triclinic Y₂SiO₄(CN₂) in #2 was studied in r2SCAN, of the electrons alone, at long wavelengths, where its birefringence Δn equals 0.270 and its refractive index (RI) equals 1.929.
Within r2SCAN meta-GGA, LiYCu2As2 in P-3m1 is found to have a mass density of 6.29 g/cm3, an E_compound − E_competing phases of 4 meV per atom, an E_coh of 4.02 eV atom⁻¹ and a Fermi-level density of states of 0.05 per eV per atom.
Within r2SCAN meta-GGA, tetragonal Mg₉NiCu₈Sn₉ in #119 is found to have a mass density of 5.83 g/cm3, an E_compound − E_competing phases of 2 meV per atom, an E_coh of 3.18 eV atom⁻¹ and a Fermi-level density of states of 0.37 per eV per atom.
Within r2SCAN+rVV10, averaged at 300 K, tetragonal BaSrCa₂Sn₂ in #99 is found to have a mean hole effective mass mh* of 0.86 m0.
Within r2SCAN meta-GGA, cubic PdAgCd₂ in #225 is found to have a flat-surface solar absorptance of 17 %, a localized surface plasmon resonance quality factor −ε1/ε2 at 633 nm of 10.11, a R(633 nm) of 95 %, a T_vis (daylight, 10 nm thick film) of 69 %, a reflectivity difference ΔR between polarisations at λ = 633 nm of 0 points and a principal plasma energy ratio ħω_p,mid/ħω_p,max of 1.
rhombohedral lithium fluoride in #160 was studied in r2SCAN meta-GGA, where its formation energy equals -3.13 eV atom⁻¹. Experimentally, LiF (Fm-3m) has a formation enthalpy of -147.45 kcal/mol (single crystal, 298.15 K).
hexagonal NaPbP in #186 was studied in r2SCAN meta-GGA (remark: without LO-TO splitting), where its highest-frequency Γ mode without LO–TO splitting equals 288 1/cm.
Within r2SCAN meta-GGA, CsCl-type HfOs is found to have a mass density of 17.93 g/cm3, an E_compound − E_competing phases of -236 meV per atom, an E_coh of 8.01 eV atom⁻¹ and a Fermi-level density of states of 0.13 per eV per atom.
Within r2SCAN meta-GGA, SrYS2 in Fd-3m is found to have a principal plasma energy ratio ħω_p,mid/ħω_p,max of 1, an avg. imaginary dielectric constant from band-to-band transitions (800–2500 nm) of 4.9, a ⟨σ_abs⟩/V over the 700–1350 nm band for a small sphere in H₂O of 37.9 μm² per μm³ and a ⟨σ_abs⟩/V over the 400–700 nm band for a small sphere in H₂O of 16.2 μm² per μm³.
Within r2SCAN meta-GGA, cubic PrPtSb in #216 (remark: 4f moments left out) is found to have a net magnetization of 0.00 Bohr magnetons per atom.
cubic Cu₄TiTe₄ in #215 was studied in r2SCAN meta-GGA, where its mass density equals 6.30 g/cm3, its E_compound − E_competing phases equals 13 meV per atom and its E_coh equals 3.60 eV atom⁻¹.
cubic LiPtGa₂ in #225 (compare: mixture) was studied in DFT (PBEsol), where its V0 (PBEsol) equals 14.08 A^3/atom and its energy of formation ΔEf (GGA-PBEsol) equals -0.639 eV atom⁻¹. Experimentally, it has a volume of 13.87 Å³/atom (diffraction).
CaSiN2 in Cc was studied in r2SCAN+rVV10, where its mass density equals 3.30 g/cm3, its E_compound − E_competing phases equals 7 meV per atom and its E_coh equals 5.65 eV atom⁻¹.
MgPtO3 in R3c was studied in r2SCAN meta-GGA, where its formation energy equals -1.57 eV atom⁻¹.
Within r2SCAN meta-GGA, rhombohedral LiSn(CN₂)N in #160 is found to have a hole effective mass in the lightest direction of 1.01 m0, a mh* along the heaviest direction of 3.04 m0, a valence-band DOS effective mass of 6.18 m0, a splitting between the top two valence bands at the VBM of 0.48 eV, a closest approach in energy of the top valence band to the next lower band around the VBM of 0.00 eV and an energy separation between the VBM and the opposite-spin valence band edge of 0.00 eV.
Within r2SCAN+rVV10, monoclinic LiBePdBr₅ in #6 is found to have a net magnetization of 0.00 Bohr magnetons per atom.